Simulation summary

## CsKGaCl5 [Imm2]
DFT-PBEsol results
atomic volume: 31 A^3/atom

## Mo2CrMn3 [R-3m], +0.5% biaxial strain in the (0001) plane
r2SCAN+rVV10 results
atomic volume: 12 A^3/atom

## Ti2ZrC [P6_3/mmc]
DFT-PBEsol results
atomic volume: 15 A^3/atom

## BaB2PbO6 [R-3], +3% biaxial strain in the (10-10) plane
DFT-PBEsol results
atomic volume: 14 A^3/atom

## CuBC4N4 [P-43m], -1.2% biaxial strain in the (111) plane
PET-OMAD-S (machine-learned potential) results
atomic volume: 15 A^3/atom

## Zr3S2Se4 [R3], at 0.5 GPa
rVV10 results
atomic volume: 25 A^3/atom

## MoN [P6_3/mmc], +0.75% uniaxial strain along [0001]
PET-MAD-S 1.6 (machine-learned potential) results
atomic volume: 10 A^3/atom
experiment: unstrained MoN (P63mc): volume 10.01 Å³/atom (diffraction)

## Hf3Pd [P4/mmm]
HSE12s results
atomic volume: 20 A^3/atom